{"formula": "Ca₂RuAsO₆", "sg": "C2/m, No. 12", "xc": "HSE06", "remark": "doubtful", "calculated E_g [eV]": 1.45}
{"formula": "PbZnSnS3", "sg": "P3m1", "xc": "PBEsol", "calculated E_g [eV]": 0.00}
{"formula": "KVHFBr2", "sg": "Pmmm", "case": "on the lattice of KVHFCl2", "xc": "HSE06", "calculated E_g [eV]": 0.00}
{"formula": "SnGe₃O₈", "sg": "C2/m, No. 12", "xc": "GW (G0W0 from PBE)", "calculated E_g [eV]": 3.18}
{"formula": "Ba₃ScAlO₆", "sg": "Cmmm, No. 65", "xc": "vdW-DF2", "calculated E_g [eV]": 1.51}
{"formula": "Ba₂TlSbO₆", "sg": "R3̄, No. 148", "xc": "DD-r2SCANH", "calculated E_g [eV]": 2.25}
{"formula": "Ba₃HfZr₂As₆", "sg": "C2/m, No. 12", "xc": "HISS", "calculated E_g [eV]": 0.00}
{"formula": "BaCaSeTe", "sg": "P2/m, No. 10", "case": "67% unlike-species pairs, Pm ordering", "xc": "HSE06", "calculated E_g [eV]": 2.41}
{"formula": "WMo₃S₄Te₄", "sg": "P6̄m2, No. 187", "case": "strained +1.5% in shear between [112̄0] and [11̄00]", "xc": "HSE06+D3(BJ)", "calculated E_g [eV]": 0.00}
{"formula": "Sn₄TeS₇", "sg": "P3m1, No. 156", "case": "(0001) biaxial strain, ε = +3%", "xc": "HSE06+D3(BJ)", "calculated E_g [eV]": 1.58}
{"formula": "KLiTlAs", "sg": "R3m, No. 160", "xc": "HSE06", "calculated E_g [eV]": 1.07}
{"formula": "TiSn₃S₈", "sg": "P3m1, No. 156", "xc": "PBE0-1/3", "calculated E_g [eV]": 2.71}
{"formula": "ZnSbAs", "sg": "P3m1, No. 156", "case": "(0001) biaxial strain, ε = -3%", "xc": "PBEsol", "calculated E_g [eV]": 0.00}
{"formula": "LaCe₂SnO", "sg": "P4/mmm, No. 123", "xc": "HSE06", "calculated E_g [eV]": 0.00}
{"formula": "Mg₂VO₃", "sg": "C2/m, No. 12", "xc": "HSE06", "calculated E_g [eV]": 2.88}
{"formula": "scandium(III) phosphate (ScPO₄)", "sg": "Cmcm, No. 63", "xc": "MS1", "calculated E_g [eV]": 4.11, "lab value": "ScPO4 (I41/amd): optical gap 7.0 eV (single crystal, excitonic)"}
{"formula": "CaLi₂Ga", "sg": "Fm3̄m, No. 225", "xc": "r2SCAN", "calculated E_g [eV]": 0.00}
{"formula": "InAl₃N₄", "sg": "Pm, No. 6", "xc": "optB88-vdW", "calculated E_g [eV]": 2.23}
{"formula": "AuAl", "sg": "Cmmm, No. 65", "xc": "LDA", "calculated E_g [eV]": 0.00, "lab value": "AuAl (monoclinic B31, P21/m): band gap 0 eV (metallic, no gap)"}
{"formula": "Ta₆HfRu", "sg": "I4/mmm, No. 139", "xc": "LDA", "calculated E_g [eV]": 0.00}
{"formula": "orthorhombic-I ZrO2", "sg": "Pbca", "xc": "evGW@r2SCAN", "calculated E_g [eV]": 5.67, "lab value": "ZrO2 (phase not stated): band gap 5.8 eV"}
{"formula": "LiYRhSb", "sg": "F4̄3m, No. 216", "xc": "r2SCAN", "calculated E_g [eV]": 0.86}
{"formula": "Ti2Se", "sg": "P63/mmc", "xc": "mBEEF", "calculated E_g [eV]": 0.00}
{"formula": "ReMoPAs3", "sg": "Cm", "xc": "MGGAC", "calculated E_g [eV]": 0.00}
{"formula": "GdScCu₄", "sg": "P2₁/m, No. 11", "xc": "PBEsol", "calculated E_g [eV]": 0.00}
{"formula": "BaAu", "sg": "Pnma, No. 62", "xc": "WC", "calculated E_g [eV]": 0.00}
{"formula": "HfZr₂C₂", "sg": "P3m1, No. 156", "xc": "HSE06", "calculated E_g [eV]": 0.00}
{"formula": "RbCaSbBr₆", "sg": "P312, No. 149", "xc": "PBEsol0", "calculated E_g [eV]": 4.53}
{"formula": "SnGe₄Se₅", "sg": "C2/m, No. 12", "case": "uniaxial [100] strain of +1%", "xc": "HSE06", "calculated E_g [eV]": 0.00}
{"formula": "Mo₂Re₂S₅TeSe₂", "sg": "Pm, No. 6", "case": "uniaxial [100] strain of +0.5%", "xc": "HSE06+D3(BJ)", "calculated E_g [eV]": 0.00}
{"formula": "Zr₃Ru₂Pt", "sg": "P4/mmm, No. 123", "case": "(001) biaxial strain, ε = +2%", "xc": "LAK", "calculated E_g [eV]": 0.00}
{"formula": "VCrO₂", "sg": "R3̄m, No. 166", "case": "all spins aligned parallel", "xc": "HSE06", "calculated E_g [eV]": 0.00}